DFT results

| Crystal | Symmetry | System | Theory | Remark | Total magnetic moment per atom [μ_B/atom] | lab value |
|---|---|---|---|---|---|---|
| Mn3Sr2O5 | C2/m | - | PBE+U | - | 0.00 | - |
| GdFe4Al | P6/mmm | - | PBE+U | - | 0.04 | - |
| PtNi | P2 | -0.8% uniaxial strain along [001] | GGA-PBE | - | 0.50 | unstrained PtNi (disordered, Fm-3m): saturation moment per atom 0.25 μB (disordered, vibrating sample magnetometer) |
| TiPtSe2Te2 | P-3m1 | at 2 GPa | r2SCAN+rVV10 | - | 0.05 | - |
| V2S3Se | - | sheet | LDA | - | 0.05 | - |
| VPbBO4 | Cmce | - | r²SCAN | - | 0.29 | - |
| RuTiSr2O6 | P4/mmm | at 2 GPa | GGA-PBEsol | doubtful | 0.06 | - |
| Heusler Co2MnSi | Fm-3m | - | RPBE | - | 1.25 | saturation moment per atom 1.268 μB (L2_1 full Heusler, 4 K, neutron diffraction) |
| RuNiCl6 | C2 | - | r²SCAN | - | 0.00 | - |
| CuNi2Ru | Cmmm | on the lattice of CoNi2Cu | LDA | doubtful | 0.00 | - |
| MnTe | P63/mmc | at 4 GPa | revTPSS | - | 0.88 | - |
| Ni9PtFeCo | P4mm | - | GGA-PBE | - | 0.86 | - |